{"compound": "PbHgS2 (11-20) surface", "space_group": "R3m, no. 160", "system": "film 6.1 angstroms in thickness", "method": "GGA-PBEsol", "E_vac − E_CBM [eV]": 4.1}
{"compound": "MgTe", "system": "slab model of the (11-20) surface, thickness t ≈ 9 Å", "method": "PW91", "E_vac − E_CBM [eV]": 3.1}
{"compound": "LiI", "system": "(110) film, about 11 Å thick, with Cl for the outermost I", "method": "GGA-PBEsol", "E_vac − E_CBM [eV]": 1.8}
{"compound": "rocksalt CsI (001) surface", "system": "film 7.6 angstroms in thickness", "method": "r²SCAN", "E_vac − E_CBM [eV]": 1.0, "experimental value": "CsI (Pm-3m): electron affinity 0.1 eV"}
{"compound": "MgHf2O5", "space_group": "Cmcm", "system": "(001) surface, 5.2 Å film", "method": "DFT-LDA", "E_vac − E_CBM [eV]": 2.3}
{"compound": "MnReS4", "space_group": "P-1", "system": "sheet, 2 layers", "method": "DFT-LDA", "remark": "doubtful", "E_vac − E_CBM [eV]": 4.9}
{"compound": "Pb2SSe (110) surface", "space_group": "P4mm, no. 99", "system": "film 15.3 angstroms in thickness", "method": "DFT-LDA", "E_vac − E_CBM [eV]": 3.9}
{"compound": "diamond cubic Si (001) surface", "system": "8.2 Å layer with hydrogen surface passivation", "method": "GGA-PBEsol", "E_vac − E_CBM [eV]": 3.7}
{"compound": "MoSTe", "system": "2D slab", "method": "GGA-PBE", "remark": "doubtful", "E_vac − E_CBM [eV]": 4.9}
{"compound": "CdZnS2 (11-20) surface", "space_group": "R3m, no. 160", "system": "film 6.0 angstroms in thickness", "method": "PBE+D3(BJ)", "E_vac − E_CBM [eV]": 3.9}
{"compound": "In3PAsSb (100) surface", "space_group": "Imm2, no. 44", "system": "film 10.9 angstroms in thickness", "method": "r²SCAN", "E_vac − E_CBM [eV]": 4.0}
{"compound": "BeHg2Zn2Te5 (11-20) surface", "space_group": "R3m, no. 160", "system": "film 8.8 angstroms in thickness", "method": "GGA-PBE", "E_vac − E_CBM [eV]": 4.0}
{"compound": "GeSiN2O", "space_group": "P21", "system": "(001) surface, 4.8 Å film", "method": "GGA-PBE", "E_vac − E_CBM [eV]": 4.0}
{"compound": "AlN", "system": "(001) film, about 8 Å thick", "method": "r²SCAN", "E_vac − E_CBM [eV]": 1.1}
{"compound": "orthorhombic AgInS2 (010) surface", "system": "film 12.3 angstroms in thickness", "method": "DFT-LDA", "E_vac − E_CBM [eV]": 5.0}
{"compound": "Ga4AsSb3", "space_group": "Cm", "system": "(010) surface, 4.3 Å film", "method": "r²SCAN", "E_vac − E_CBM [eV]": 3.8}
{"compound": "Ag3Cl2Br (100) surface", "space_group": "Immm, no. 71", "system": "film 8.0 angstroms in thickness", "method": "GGA-PBE", "E_vac − E_CBM [eV]": 4.6}
{"compound": "Bi2O2Se", "space_group": "I4/mmm", "system": "(101) surface, 11.1 Å film", "method": "PBE+D3(BJ)", "E_vac − E_CBM [eV]": 3.3}
{"compound": "anti-PbCl2-type Cs2Se (001) surface", "system": "film 16.0 angstroms in thickness", "method": "r²SCAN", "E_vac − E_CBM [eV]": 0.8}
{"compound": "HfTiS4", "space_group": "P2/m, no. 10", "system": "2D slab, 1 ML", "method": "GGA-PBEsol", "E_vac − E_CBM [eV]": 5.7}
{"compound": "ScAlN2 (10-10) surface", "space_group": "R-3m, no. 166", "system": "film 5.3 angstroms in thickness", "method": "RPBE", "E_vac − E_CBM [eV]": 3.9}
{"compound": "cuprite Cu2O (111) surface", "system": "film 7.3 angstroms in thickness", "method": "GGA-PBEsol", "E_vac − E_CBM [eV]": 4.3, "experimental value": "Cu2O (cuprite, Pn-3m): electron affinity 3.2 eV"}
{"compound": "MgCl2", "system": "2D slab", "method": "HSE06@PBE", "E_vac − E_CBM [eV]": 2.5}
{"compound": "SnGeO4 (001) surface", "space_group": "P-421m, no. 113", "system": "film 18.3 angstroms in thickness", "method": "HSE", "E_vac − E_CBM [eV]": 5.3}